[HSE03] WMoTe₄, free-standing 2D crystal, uniaxial strain ε_xx = +3%, x ∥ shortest lattice vector (remark: doubtful: the k-points may have missed a band edge, or a crossing of bands): theoretical VBM–CBM gap = 1.26 eV
[DFT-PBEsol] cubic Na₂O (Fm3̄m, cubic), under biaxial strain of +0.8% in the (110) plane: density = 2.409 g/cm3, avg. NN distance r_NN = 2.394 Å, d_min(Na–first shell) = 2.394 Å, distance from sodium to the furthest atom in its first coordination sphere = 2.412 Å, relative change in the (110) interplanar spacing = -0.501 % [experiment: unstrained Na2O (Fm-3m): density 2.36 g/cm³]
[DFT-PBE] YInAl2N4 (Cm): lowest optical phonon frequency at Γ (imaginary shown as negative) = -174.4 cm-1, direction-averaged optical dielectric constant = 7.788, directionally averaged long-wavelength refractive index = 2.791
[GW (G0W0 from PBE)] cubic BaZrO3 (Pm-3m): theoretical smallest valence-to-conduction band gap at the same k-point = 4.840 eV [experiment: smallest direct gap 4.86 eV (cubic perovskite, UV-visible transmittance)]